DFT results

ordered W0.25Mo0.75Te2 [Imm2], -1.2% uniaxial strain along [010] / DFT-LDA (remark: doubtful) / CBM effective mass 0.49 m0
ordered InP0.5Sb0.5 [P3m1] / MACE-MPA-0 (machine-learned potential) / volume 31 A^3/atom
LaScSi2O7 [C2], -2% biaxial strain in the (001) plane / GGA-PBE / CBM effective mass 2.36 m0
ordered AlSb0.75P0.25 [P-43m], -3% biaxial strain in the (001) plane / GLLB-SC / theoretical band gap Eg 1.3 eV
MgZn3S3Te [P3m1], +3% uniaxial strain along [11-20], other dimensions held / GGA-PBEsol / theoretical smallest direct gap 0.221 eV
TiTaSi2 [P21/m] / MACE-MPA-0 (machine-learned potential) / lowest optical-branch frequency at the BZ center (negative for an imaginary mode) 106.7 cm-1
NaKO [F-43m] / PW91 (remark: without LO-TO splitting) / highest-frequency Γ mode without LO–TO splitting 239 cm-1
ordered Mo0.5W0.5S2 [C2/m], +0.5% biaxial strain in the (100) plane / PBE+D3(BJ) / lattice parameter a 24.77 Å / b 3.167 Å / lattice parameter c 5.487 Å / density ρ 6.456 g/cm^3 / mean distance to the closest neighbouring atom 2.405 Å / minimum distance from S to its nearest neighbors 2.402 Å
wurtzite CdS / mBJ / theoretical smallest direct gap 2.743 eV [experiment: band gap 2.42 eV]
Zn2SeTe [P-4m2] / HSE06@PBE / theoretical smallest direct gap 1.695 eV [experiment: ZnSe0.5Te0.5 (alloy, F-43m): band gap 2.12 eV]
Y2O3 [R-3c] / r2SCAN meta-GGA / CBM effective mass 0.52 m0
ordered In0.5Al0.25Ga0.25Sb0.75As0.25 [Amm2] / LAK / formation energy -0.3 eV atom⁻¹
Co3Ti3Ge2Si [P-62m], +0.5% biaxial strain in the (0001) plane / GGA-PBEsol / total magnetic moment per atom 0.1 μ_B/atom
ordered Sn0.5Ge0.25Si0.25 [P-4m2] / PBE+D3(BJ) (remark: doubtful) / G_Hill 31.21 GPa / Hill-averaged Young's modulus 77.47 GPa / C11 96.78 GPa / C12 17.68 GPa / C13 34.94 GPa / C33 79.92 GPa
Fe4P [Pm-3m] / r2SCAN meta-GGA (remark: doubtful) / C11 257.3 GPa / C12 38.40 GPa / C44 -66.07 GPa
Mg7S4Se3 [R3m] / PET-MAD-S 1.6+D3(BJ) (machine-learned potential) / C44 16.12 GPa
B1 ZrN / GGA-PBE / C44 116.1 GPa / Hill-averaged Poisson ratio 0.255 / longitudinal sound velocity vl (polycrystalline) 7.906 km s⁻¹ / polycrystalline shear wave velocity 4.535 km s⁻¹ / elastic-constant Debye temperature TD 650.3 K [experiment: C44 138 GPa (295 K, neutron scattering), Poisson's ratio 0.26, Debye temperature 515 K (calorimetric)]
Ga2InP3 [P3m1] / HSE06@PBE / theoretical band gap Eg 1.8 eV
HfGeSi [Fdd2], at 1.5 GPa / GGA-PBE / N(E) within ~0.2 eV of EF 0.312 states/eV per atom
SbB2N3 [Cmc21] / GGA-PBEsol (remark: without LO-TO splitting) / highest-frequency Γ mode without LO–TO splitting 1074 cm-1
VCs3Ge2O7 [C2/c] / PBE+U / maximum site-projected spin moment 1.870 μB
IrZrHfP [Pm] / MACE-MPA-0 (machine-learned potential) / formation energy -1.1 eV atom⁻¹
NbInBa2O6 [P4/mmm] / WC / directionally averaged hole effective mass (harmonic mean) 0.644 m0
TiS2 [Fm-3m] / r2SCAN meta-GGA (remark: doubtful) / N(E) within ~0.2 eV of EF 0.801 states/eV per atom
1T-HfTe2 / r2SCAN+D3(BJ) / lowest optical-branch frequency at the BZ center (negative for an imaginary mode) 93.17 cm-1
Co2RhFe3 [Pmma] / MACE-MPA-0 (machine-learned potential) / G_Hill 92.18 GPa / Hill-averaged Young's modulus 240.8 GPa
TiHfC [R3m], +1.5% biaxial strain in the (10-10) plane, other dimensions held / GGA-PBEsol / N(E) within ~0.2 eV of EF 0.607 states/eV per atom / average Fermi velocity 3.128 10⁵ m/s / strain energy 5.895 meV per atom / half-trace of the in-plane stress tensor (compression negative) 4.779 GPa
NiAuO2 [P-4m2], +1.2% uniaxial strain along [110] / PET-OMat-S (machine-learned potential) / volume 13 A^3/atom
TaSbO5 [Cmcm] / GGA-PBE / formation energy -2.0 eV atom⁻¹
TiSi2O6 [C222] / GGA-PBE / directionally averaged hole effective mass (harmonic mean) 2.149 m0
NiCo3Fe4 [I4/mmm], +2.4% biaxial strain in the (100) plane / GGA-PBEsol / N(E) within ~0.2 eV of EF 1.040 states/eV per atom / spin polarization near EF -70.10 % / maximum site-projected spin moment 2.859 μB
tetragonal SrSnO3 [I4/mcm] / rigid-ion Morse (force field) / E − E(Pm-3m) -3.72 meV per atom